Simulation summary

At the GLLB-SC level, AsTaO4 in Cmmm (at 4.5 GPa) shows an electron effective mass m* of 0.44 m_e.

At the PET-OMat-S (machine-learned potential) level, MnAu in #221 (+1% [001] uniaxial strain, lateral dimensions fixed) shows an energy difference ΔE with respect to the unstrained lattice of 0.589 meV/atom and a stress along the uniaxial loading direction (positive for tension) of 1.095 GPa.

At the PBE+D3(BJ) level, VPtSe4 in #12 shows a total magnetic moment per atom of 0.20 μB per atom.

Experimentally, unstrained Rb3Au3Sb2 (R-3m) has a volume of 32.49 Å³/atom (diffraction). At the PET-OMAD-S (machine-learned potential) level, Rb3Au3Sb2 in #166 (-1.5% uniaxial strain parallel to [0001]) shows an atomic volume of 31.8 A^3/atom.

At the PET-MAD-S 1.6 (machine-learned potential) level, 4H-Ge in P63/mmc (+3.6% shear strain between [1-100] and [11-20]) shows a wavenumber of the lowest-lying optical phonon at the Brillouin zone centre (negative if imaginary) of 47.90 1/cm.

According to DFT (PBE), SnTiN2 in #166 has an enthalpy of formation of -0.43 eV atom⁻¹.

At the DFT (r2SCAN) level, Ta5Mo3 in #155 shows an electronic DOS in a window of about ±0.2 eV centered on the Fermi energy of 0.949 states/eV per atom.

According to MACE-MPA-0 (machine-learned potential), ordered Sn0.3Si0.2Ge0.5 in #160 has a C44 of 21.95 GPa, a Poisson's ratio ν_H in the Hill approximation of 0.320, a Vickers hardness (empirical model) of 3.909 GPa, a v_L (polycrystal) of 4.431 km/s, a speed of sound (shear waves, polycrystal) of 2.282 km/s and a Θ_D (elastic) of 257.1 K.

At the DFT (PBEsol) level, Ge2SiN4 in #9 shows an atomic volume of 10.7 A^3/atom.

At the DFT (PBEsol) level, Ge2SiC in #115 ((100) plane strained biaxially by -1%) shows an atomic volume of 16.2 A^3/atom.

At the DFT (r2SCAN) level, Sr2BiNbO6 in #25 shows an electron effective mass m* of 1.85 m_e.

At the GFN1-xTB (tight binding) level, ordered Sn0.25Ge0.75 in #156 shows an atomic volume of 26.2 A^3/atom.

According to DFT (PBE), NbW3C4 in #44 ((100) plane strained biaxially by -3%) has an atomic volume of 10.4 A^3/atom.

According to PET-MAD-S 1.6+D3(BJ) (machine-learned potential), α-quartz GeO2 ((0001) plane strained biaxially by +1.2%) has an energy difference ΔE with respect to the unstrained lattice of 0.853 meV/atom and an average in-plane normal stress (+ tensile, − compressive) of 0.832 GPa.

According to DFT (PBE), VRuO4 in #65 (+1.2% uniaxial strain parallel to [001]) has an atomic volume of 10.3 A^3/atom.

At the PBE+D3(BJ) level, TiSnSe4 in #10 shows a lattice parameter along the a axis of 5.826 Å, a b lattice parameter of 3.642 Å, a c lattice constant of 6.606 Å, a volumetric mass density of 5.715 g/cm^3, a mean nearest-neighbor separation of 2.597 Å and a β (conventional cell) of 90.31 deg.